{"compound": "BeAl2O4", "space_group": "Pnma", "method": "DFT (PBEsol)", "electronic contribution to the dielectric constant": 3.20}
{"compound": "cubic spinel CdCr₂O₄", "system": "geometry: r2SCAN+U", "measured": "electronic permittivity = 4.6 (cubic spinel, single crystal, infrared reflectivity fit)", "method": "r²SCAN+U with independent particles and r²SCAN+U's gap", "electronic contribution to the dielectric constant": 5.00}
{"compound": "orthorhombic BaMgF₄", "space_group": "Cmc2₁", "method": "DFT (PBEsol)", "electronic contribution to the dielectric constant": 2.34}
{"compound": "orthorhombic Li₂GeO₃", "space_group": "Cmc2₁", "method": "HSE06 hybrid DFT", "electronic contribution to the dielectric constant": 2.76}
{"compound": "rock-salt BaO", "system": "structure from r2SCAN relaxation", "measured": "electronic permittivity = 4 (square of refractive index)", "method": "r²SCAN with spin-orbit coupling, by independent particles and with the shift to HSE06's gap", "electronic contribution to the dielectric constant": 3.68}
{"compound": "orthorhombic LiMnPO₄", "space_group": "Pnma", "method": "HSE06+D3", "remark": "D3 may have made this false", "electronic contribution to the dielectric constant": 2.82}
{"compound": "B1 SrSe", "system": "cell and ions relaxed in r2SCAN+rVV10", "measured": "electronic permittivity = 4.8 (rock-salt)", "method": "r2SCAN meta-GGA", "electronic contribution to the dielectric constant": 4.72}
{"compound": "β-GaS", "space_group": "P63/mmc", "measured": "electronic permittivity = 5.3 (hexagonal, along c)", "method": "HSE06+D3", "electronic contribution to the dielectric constant": 5.89}
{"compound": "SmPO4", "space_group": "P21/c", "method": "PBE+D3", "electronic contribution to the dielectric constant": 3.52}
{"compound": "orthorhombic CaTa₂O₆", "space_group": "Pnma", "method": "DFT (PBE)", "electronic contribution to the dielectric constant": 4.90}
{"compound": "rock-salt NaCl", "space_group": "Fm-3m", "measured": "electronic permittivity = 2.25 (table mostly at 300 K)", "method": "PBE0", "electronic contribution to the dielectric constant": 2.37}
{"compound": "rutile SnO₂", "measured": "electronic permittivity = 4.1 (approximate value)", "method": "r²SCANh", "electronic contribution to the dielectric constant": 3.89}
{"compound": "defect stannite HgIn₂Te₄", "system": "cell and ions relaxed in r2SCAN+rVV10", "measured": "electronic permittivity = 8.53 (defect stannite, single crystal, along c, 300 K, infrared reflectivity)", "method": "r²SCAN with spin-orbit coupling", "remark": "by independent particles and with the shift to HSE06's gap", "electronic contribution to the dielectric constant": 9.79}
{"compound": "rhombohedral Sr₃Cr₂O₈", "space_group": "R-3m", "method": "PBE+U", "electronic contribution to the dielectric constant": 4.94}
{"compound": "orthorhombic BaHo₂ZnO₅", "space_group": "Pnma", "method": "r²SCAN0", "electronic contribution to the dielectric constant": 3.83}
{"compound": "weissbergite (TlSbS₂)", "system": "cell and ions relaxed in r2SCAN+rVV10", "measured": "electronic permittivity = 10.732 (300 K, refractive index dispersion)", "method": "r²SCAN+rVV10 with independent particles and G0W0's gap", "electronic contribution to the dielectric constant": 8.84}
{"compound": "rock-salt CaO", "space_group": "Fm-3m", "measured": "electronic permittivity = 3.28 (square of refractive index, labelled sodium D line)", "method": "r²SCAN0", "electronic contribution to the dielectric constant": 3.20}
{"compound": "alpha-LiIO₃", "measured": "electronic permittivity = 3.06 (along c, measured optical dielectric tensor)", "method": "B3LYP", "electronic contribution to the dielectric constant": 3.11}
{"compound": "perovskite KMgF3", "space_group": "Pm-3m", "measured": "electronic permittivity = 1.85 (single crystal, infrared reflectivity at room temperature)", "method": "revPBE", "electronic contribution to the dielectric constant": 2.03}
{"compound": "rock-salt NaBr", "measured": "electronic permittivity = 2.62 (NaCl structure, square of refractive index)", "method": "r²SCAN0", "electronic contribution to the dielectric constant": 2.64}
{"compound": "α-BeO", "measured": "electronic permittivity = 2.95 (wurtzite)", "method": "HSE06+D3", "electronic contribution to the dielectric constant": 2.93}
{"compound": "cubic AlSb", "measured": "electronic permittivity = 9.88 (cubic)", "method": "HSE06 hybrid DFT", "electronic contribution to the dielectric constant": 9.99}
{"compound": "alpha-Sb₂Te₃", "system": "r2SCAN-D4 optimized structure", "measured": "electronic permittivity = 32.5 (along c)", "method": "r2SCAN meta-GGA", "electronic contribution to the dielectric constant": 36.0}
{"compound": "tetragonal AgGaS₂", "measured": "electronic permittivity = 5.7 (optical reflectivity)", "method": "HSEsol", "electronic contribution to the dielectric constant": 5.93}
{"compound": "cubic perovskite KTaO₃", "measured": "electronic permittivity = 4.592", "method": "BLYP", "electronic contribution to the dielectric constant": 5.38}
{"compound": "cubic CaF₂", "space_group": "Fm-3m", "measured": "electronic permittivity = 2.05 (fluorite, 300 K, FT-IR reflectivity and transmittance with Lorentz fit)", "method": "r²SCAN0", "electronic contribution to the dielectric constant": 2.07}
{"compound": "trigonal Sr₃Ga₃TaSi₂O₁₄", "space_group": "P321", "method": "revPBE", "electronic contribution to the dielectric constant": 3.40}
{"compound": "YAG (Y₃Al₅O₁₂)", "space_group": "Ia-3d", "measured": "electronic permittivity = 3.5 (garnet)", "method": "DFT (PBEsol)", "electronic contribution to the dielectric constant": 3.67}
{"compound": "NaCl-type LiI", "measured": "electronic permittivity = 3.8", "method": "HSEsol", "electronic contribution to the dielectric constant": 3.99}
{"compound": "cubic LiBaF₃", "space_group": "Pm-3m", "method": "HSE06 hybrid DFT", "electronic contribution to the dielectric constant": 2.43}
{"compound": "tetragonal BaNd₂ZnO₅", "space_group": "I4/mcm", "method": "r²SCAN0", "electronic contribution to the dielectric constant": 3.97}
{"compound": "trigonal Ba₃MgNb₂O₉", "space_group": "P-3m1", "method": "r2SCAN meta-GGA", "electronic contribution to the dielectric constant": 4.46}